DFT results

As measured, Ni0.5Pt0.5 (alloy, Fm-3m) has an ordered moment of 0.28 μB (for Ni, magnetic diffuse neutron scattering). When PtNi (R-3m) is calculated with DFT (PBEsol), the D(E) averaged from about 0.2 eV below to about 0.2 eV above EF is 1.467 states/eV per atom, the average band velocity magnitude at EF is 3.348 10⁵ m/s, the degree of spin polarisation around EF is -63.89 % and the largest single-site spin moment (m_max) is 0.766 μB.
When a thin film exposing the (010) face of Mg2SrBa (thickness ≈ 8 Å, indices referred to the ordered cell, Ca substituted for the outermost Ba) is calculated with DFT (PBE), the D(E) averaged from about 0.2 eV below to about 0.2 eV above EF is 0.892 states/eV per atom.
When a (100)-oriented surface of SnNi2Sc2 (P4/mbm) (10.5-Å-thick slab) is calculated with DFT-LDA, the surface energy per unit area is 1.74 J/m2.
As measured, GaP (zinc-blende, F-43m) has a surface energy of 1.9 J/m² ((110) face). When a (0001)-oriented surface of GaP (R-3m) (18.9-Å-thick slab) is calculated with DFT (PBE) (remark: doubtful: it includes the strain energy of another functional's geometry), the surface energy per unit area is 1.54 J/m2.
We ran revPBE on V2RuTiO6 (R3) (remark: doubtful: it includes the strain energy of another functional's geometry) and found that its TiVO3–RuVO3 mixing energy (R3c endmembers as reference) is -9.214 meV atom⁻¹.
We ran DFT (PBEsol) on a (010)-oriented surface of B3SbAs2 (Imm2) (10.5-Å-thick slab) (remark: doubtful) and found that its electron work function is 4.77 eV.
Measurements on NiSi (Pnma) find a work function of 4.7 eV. When a (001)-oriented surface of B20 NiSi (6.8-Å-thick slab) is calculated with DFT-LDA, the electron work function is 4.77 eV.
We ran PBE0@PBE on a (11-20)-oriented surface of Sr2NF (R-3m) (3.8-Å-thick slab) and found that its computed Eg (direct) is 1.976 eV.
When a (110)-oriented surface of Ru2NbTi (Fm-3m) (8.7-Å-thick slab) is calculated with PET-MAD-S 1.6 (machine-learned potential), the surface energy per unit area is 2.37 J/m2.
When zinc incorporated on the aluminum sublattice (next to 6 Al and 8 Ru) in Al3Ru2 (I4/mmm) (1 out of 15) is calculated with r2SCAN meta-GGA, the ΔE_sub is 1.51 eV.
We ran DFT (PBE) on a (100)-oriented surface of GaCa (Cmcm) (5.9-Å-thick slab) (remark: doubtful: it includes the strain energy of another functional's geometry) and found that its surface energy per unit area is 0.70 J/m2.
We ran DFT (PBE) on phosphorus incorporated on the oxygen sublattice (site 1 of 8) in SiO2 (P1) (1 out of 16) and found that its ΔE_sub is 5.48 eV.
We ran DFT (PBE) on oxygen incorporated on the nitrogen sublattice in Hf4C3N (P4/mmm) (+1.6% biaxial strain in the (001) plane, 1/4 doping) (remark: doubtful) and found that its ΔE_sub is -1.71 eV.
We ran PBE+D3(BJ) on a neutral missing sulfur atom (next to 4 In) in rhombohedral In2ZnS4 (R3m) (28-atom host supercell, chemical potentials taken from the elemental phases) and found that its defect formation energy is 1.58 eV.
We ran DFT (PBEsol) on a (11-20)-oriented surface of Sn2GePb (P3m1) (9.0-Å-thick slab) and found that its electron work function is 4.00 eV.
When ZnGaInO4 (phase not stated) is measured, the band gap is 3.4 eV. We ran WC on ZnGaInO4 (R3m) and found that its computed largest spacing between adjacent energy levels near the Fermi level is 1.263 eV and its computed energy separation between the highest filled and lowest empty states is 1.263 eV.